Simulation summary

Crystal; Symmetry; measured; Theory; Bulk modulus B_0 [GPa]
CrCoSi; Pnma; -; r2SCAN meta-GGA; 169
PtCdBi; F-43m; -; r2SCAN meta-GGA; 97
RhGeAs; P21/c, No. 14; -; r2SCAN+rVV10; 151
H-phase Ti2AlN; -; bulk modulus = 169 GPa (powder, synchrotron X-ray diffraction in a diamond anvil cell to about 50 GPa); r2SCAN meta-GGA; 168